Computed values

HSE06 run on NiYP2 in I-4m2 finished: formation energy = -1.2 eV per atom
HISS run on Pb3SnSTeSe2 in Pmm2 finished: calculated band gap = 0.4 eV
r2SCAN run on PdCa2Ge in Amm2 finished: density of states within about 0.2 eV of the Fermi level = 0.557 states/eV per atom, mean Fermi velocity = 4.045 10⁵ m/s, Drude plasma energy (mean over directions) = 3.614 eV, resistivity times mean free path, ρλ (mean over directions) = 19.44 10⁻¹⁶ Ω m²
HSE06 run on CrTa4 in R-3m finished: density of states within about 0.2 eV of the Fermi level = 0.806 states/eV per atom
r2SCAN run on ZnWO4 in P2/c, +2.4% uniaxial strain along [001] finished: calculated band gap = 3.3 eV
PET-OMat-S (machine-learned potential) run on PdFe8 in I4/mmm finished: lowest optical phonon at the zone centre (negative if imaginary) = 104.7 cm⁻¹
PBEsol run on NiNbGe in P-62m finished: calculated band gap = 0.0 eV
PBEsol run on Al2Ga3AsSb4 in R3m finished: volume = 28 Å³ per atom
PBEsol run on cuprite (Cu2O), +3% (111) biaxial strain, out-of-plane dimension fixed (remark: doubtful: two programs disagree under PBEsol) finished: energy relative to the unstrained cell = 16.69 meV/atom
GW (G0W0@HSE06) run on SnMgCuAgTe4 in I-4, uniaxial [001] strain of -2% finished: calculated smallest direct gap = 0.873 eV
PET-OMAD-S (machine-learned potential) run on TeSe5 in C2 finished: volume = 25 Å³ per atom
r2SCAN+rVV10 run on Mo3TeS8 in R-3m (remark: doubtful: the cell and its end members may not have kept one structure) finished: energy of mixing from TeS2 and MoS2 in the R-3m structure = 115.4 meV/atom
r2SCAN-L run on Au2Mo in Fd-3m finished: volume = 18 Å³ per atom
r2SCAN+D3(BJ) run on Sc2CaO4 in Fd-3m finished: volume = 13 Å³ per atom [lab value: Sc2CaO4 (Pnma): volume = 11.80 Å³/atom (diffraction)]
r2SCAN run on In3Nb2HfTi6 in Cmmm, +2.4% (001) biaxial strain, out-of-plane dimension fixed (remark: without LO-TO splitting) finished: highest zone-center phonon frequency = 234 cm⁻¹
HISS run on PtRuO4 in Cmmm, (001) biaxial strain, ε = +1.2% (remark: doubtful: the run may have ended in a false, metastable or unconverged electronic or spin state) finished: calculated band gap = 0.6 eV
SevenNet-0 (machine-learned potential) run on KCsAsF6 in P3m1 finished: lowest optical phonon at the zone centre (negative if imaginary) = 40.67 cm⁻¹
rVV10 run on Mo2WNbSe8 in Pmm2 finished: density of states within about 0.4 eV of the Fermi level = 0.371 states/eV per atom, shear modulus (Hill average) = 29.13 GPa, Young's modulus (Hill average) = 73.13 GPa, Poisson's ratio (Hill average) = 0.256
SCAN0 run on Y2Se3 in C2/m, +3% (001) biaxial strain, out-of-plane dimension fixed finished: calculated band gap = 3.2 eV
MACE-MPA-0 (machine-learned potential) run on LaAuO2 in R-3m (remark: without LO-TO splitting) finished: highest zone-center phonon frequency = 590 cm⁻¹
r2SCAN run on BeCd3S2Se2 in R3m finished: volume = 24 Å³ per atom
MGGAC run on NbN in Cm finished: density of states within about 0.2 eV of the Fermi level = 0.301 states/eV per atom, mean Fermi velocity = 2.798 10⁵ m/s
PBEsol run on ZrMoCN in P31m finished: formation energy = -0.6 eV per atom
MACE-MPA-0 (machine-learned potential) run on Fe2Pt5Ni in I4/mmm, (001) biaxial strain, ε = -1.2% finished: volume = 14 Å³ per atom